Simulation summary

ScIn15Sb16 [Cm] / HSE06 / calculated band gap: 0.69 eV
Sr2Fe2OSe2F2 [I4/mmm] / r²SCAN+U / calculated band gap: 2.52 eV
ordered CdSe0.8S0.2 [P3m1] / DD-r²SCANH with spin-orbit coupling / calculated band gap: 1.85 eV
PbDy2Te4 [Pnma] / HSE06 (remark: 4f levels left out) / calculated band gap: 1.53 eV
Cs3Mg2F7 [I4/mmm] / HSE06 / calculated band gap: 8.60 eV
B2CS [I-42d] / HSE06 / calculated band gap: 2.21 eV
CsSm2CuSe4 [Cmcm] / HSE06 (remark: 4f levels left out) / calculated band gap: 1.68 eV
strontium monoaluminate (SrAl2O4) [Fd-3m] / HSE06 / calculated band gap: 5.00 eV [observed: SrAl2O4 (P21): band gap = 6.5 eV]
Sc4Pd2In5 [P2/m] / r2SCAN / calculated band gap: 0.00 eV
Ag2HgSiSeS3 [Cm] / DD-r²SCANH with spin-orbit coupling / calculated band gap: 1.49 eV
KLa5Se8 [I-4] / HSE06 / calculated band gap: 2.47 eV
SrAu5Zn [Imm2] / r2SCAN / calculated band gap: 0.00 eV
Ag2S3 [Fdd2] / G0W0 with spin-orbit coupling / calculated band gap: 2.03 eV
alpha-strontium metatantalate / r²SCANh / calculated band gap: 4.68 eV [observed: band gap = 4.4 eV (powder, diffuse-reflection absorption spectroscopy)]
BaSb2P [C2/m] / r²SCAN+rVV10 / calculated band gap: 0.00 eV
ordered Sr0.8Ca0.2O [R-3m] / HSE06 / calculated band gap: 4.82 eV
Cs2NaLaH6 [Fm-3m] / HSE06 / calculated band gap: 3.23 eV
ordered Hg0.2Cd0.8Te [I-4] / HSE06 / calculated band gap: 1.24 eV [observed: Hg0.2Cd0.8Te (alloy, F-43m): band gap = 1.05 eV (300 K, optical transmission)]
Tl2PbMo2O8 [R-3m] / HSE06 / calculated band gap: 4.18 eV
AuScS2 [R-3m] / HSE06 / calculated band gap: 2.07 eV
pyrite-type plumbic oxide / HSE06 / calculated band gap: 0.00 eV [observed: PbO2 (β, P42/mnm): optical gap = 1.7 eV]
Pb7MgTi12O32 [Cm] / HSE06+D3 / calculated band gap: 2.82 eV
NdAsO4 [P21/c] / HSE06 (remark: 4f levels left out) / calculated band gap: 6.23 eV
kyawthuite (bismuth antimonate) [C2/c] / an optimally tuned hybrid with spin-orbit coupling / calculated band gap: 4.55 eV